First-principles data

crystal & symmetry & system & functional & remark & result & experiment \\
\hline
zirconium disulfide (ZrS$_2$) & - & freestanding sheet, -1.5% uniaxial strain along a shortest lattice vector & LDA & - & IP 6.4 eV & - \\
Hf$_4$CN$_3$ & Cmmm, No. 65 & on the lattice of Ti4CN3 & PBEsol & - & near-Fermi-level density of states (DOS, window half-width ≈ 0.2 eV) 0.206 states/eV per atom & - \\
InB$_2$N$_3$ & P6$_3$/mmc, No. 194 & - & r²SCAN & - & near-Fermi-level density of states (DOS, window half-width ≈ 0.4 eV) 0.107 states/eV per atom & - \\
W$_4$Se$_7$S & Cm, No. 8 & +2.25% shear strain between [001] and [010] & GFN1-xTB (tight binding) & doubtful & average electron effective mass 0.63 m0 & - \\
vanadium pentoxide (V$_2$O$_5$) & I4/mmm, No. 139 & - & PBE & - & average volume per atom 16 Å3/atom & V2O5 (Pmmn): volume = 12.80 Å³/atom (292 K, diffraction) \\
V$_2$TiZrN$_4$ & P2/m, No. 10 & -1.2% biaxial strain in the (001) plane & r²SCAN & doubtful & d$_{max}$ from Zr to its first coordination shell 2.191 angstrom; relative change in the (001) interplanar spacing 0.969 % & - \\
PbHf2SiO8 & Imm2 & - & PET-OMat-S (machine-learned potential) & - & bulk modulus B 187 GPa & - \\
L12 Ni3Fe & Pm-3m & +3% biaxial strain in the (001) plane & PBEsol & - & near-Fermi-level density of states (DOS, window half-width ≈ 0.2 eV) 0.782 states/eV per atom; electron spin polarization in an energy window around E$_F$ -60.20 %; max. atomic spin moment m$_s$ 2.862 Bohr magnetons; elastic strain energy 14.60 meV atom⁻¹; mean in-plane stress (negative in compression) 6.866 GPa & unstrained Ni3Fe (Pm-3m): ordered moment = 3 μB (for Fe, ordered alloy, approximate value, neutron scattering) \\
BaCaTi2O6 & #44 & - & HSE06 & - & calculated E$_{gap}$ 3.8 eV & - \\
ThRb$_2$F$_6$ & P$\bar{6}$2m, No. 189 & - & LDA & - & calculated E$_{gap}$ 6.6 eV & - \\
NbZrCN & P4/mmm, No. 123 & -1.5% uniaxial strain along [001], other dimensions held & r²SCAN & - & near-Fermi-level density of states (DOS, window half-width ≈ 0.2 eV) 0.352 states/eV per atom; average Fermi velocity 8.116 10⁵ m/s; elastic strain energy 6.046 meV atom⁻¹; σ$_{uniaxial}$ (tensile > 0) -10.97 GPa & - \\
SnCdSe$_2$ & P$\bar{6}$m2, No. 187 & - & r2SCAN+rVV10 & - & unit-cell edge length a 4.201 angstrom; c 17.75 angstrom; mass per unit volume 4.763 g/cc; ⟨d$_{NN}$⟩ 2.662 angstrom & - \\
Ba$_2$F$_3$Cl & R3m, No. 160 & - & r²SCAN & - & average electron effective mass 0.52 m0 & - \\
MnPdSb & I$\bar{4}$m2, No. 119 & - & PBEsol & not the ground state & average volume per atom 20 Å3/atom & MnPdSb (F-43m): volume = 20.16 Å³/atom (diffraction) \\
AuMg$_3$ & P6$_3$/mmc, No. 194 & -1.6% biaxial strain in the (0001) plane & optB88-vdW & - & near-Fermi-level density of states (DOS, window half-width ≈ 0.2 eV) 0.258 states/eV per atom; elastic strain energy 5.416 meV atom⁻¹; mean in-plane stress (negative in compression) -2.507 GPa & - \\
GaNiAs & F$\bar{4}$3m, No. 216 & on the lattice of NiSiAs & PBE & - & net magnetization 0.0 μB per atom & - \\
SnGe$_3$Se$_4$ & Pm, No. 6 & +1.5% uniaxial strain along [010], other dimensions held & GW (G0W0 from PBE) & - & calculated min. direct gap 1.090 eV & - \\
GeSc$_2$SeTe$_3$ & Imm2, No. 44 & - & PBEsol & - & E$_f$ -0.9 eV atom⁻¹ & - \\
ScLaB$_2$O$_6$ & R$\bar{3}$, No. 148 & - & vdW-DF-C09 & - & average volume per atom 12 Å3/atom & - \\
Bi$_2$MnTe$_4$ & - & freestanding sheet & HSE06 & - & E$_{vac}$ − E$_{CBM}$ 3.8 eV & - \\
WSiC2 & P3m1 & - & PBE & - & near-Fermi-level density of states (DOS, window half-width ≈ 0.2 eV) 0.350 states/eV per atom & - \\
VTa$_2$C$_3$ & P$\bar{3}$m1, No. 164 & - & MS2 & - & near-Fermi-level density of states (DOS, window half-width ≈ 0.2 eV) 0.402 states/eV per atom & - \\
ReMn9Ru3B & P63/mmc & - & PBE & - & max. atomic spin moment m$_s$ 3.150 Bohr magnetons & - \\
AlGa$_2$PAs$_2$ & Imm2, No. 44 & -1% biaxial strain in the (001) plane & HSE06@PBE & - & calculated E$_{gap}$ 1.9 eV & - \\
TaC & F-43m & - & PET-OMAD-S (machine-learned potential) & without LO-TO splitting & highest phonon wavenumber at q = 0 (without LO–TO splitting) 644 cm^-1 & - \\
SnSiO$_4$ & F$\bar{4}$3m, No. 216 & - & HSE06+D3(BJ) & - & calculated min. direct gap 4.854 eV & - \\
WMo & R3 & +1% uniaxial strain along [1-100], other dimensions held & PBE & - & ⟨d$_{NN}$⟩ 2.609 angstrom; shortest W nearest-neighbour distance 2.533 angstrom; d$_{max}$ from W to its first coordination shell 3.127 angstrom & - \\
chromium disulfide (CrS$_2$) & Fd$\bar{3}$m, No. 227 & -3% biaxial strain in the (001) plane & PBEsol & - & mass per unit volume 3.972 g/cc; ⟨d$_{NN}$⟩ 2.300 angstrom; shortest S nearest-neighbour distance 2.300 angstrom; d$_{max}$ from S to its first coordination shell 2.324 angstrom; relative change in the (001) interplanar spacing 2.661 % & - \\
AlPt & R$\bar{3}$m, No. 166 & - & r²SCAN & - & near-Fermi-level density of states (DOS, window half-width ≈ 0.2 eV) 0.245 states/eV per atom; average Fermi velocity 10.56 10⁵ m/s & - \\
ZnSn$_2$Pb$_3$Se$_6$ & P4mm, No. 99 & - & LDA & doubtful: it includes the strain energy of another functional's geometry & E$_f$ -0.5 eV atom⁻¹ & - \\
B1 silicon carbide & - & +1.2% uniaxial strain along [111] & PBE & without LO-TO splitting & highest phonon wavenumber at q = 0 (without LO–TO splitting) 369 cm^-1 & unstrained SiC (3-layer polytype, F-43m): highest zone-centre phonon = 795 cm⁻¹ (Raman) \\
Nb$_2$AlScO$_8$ & C222, No. 21 & +1.2% biaxial strain in the (010) plane & PBEsol & doubtful & average electron effective mass 0.48 m0 & - \\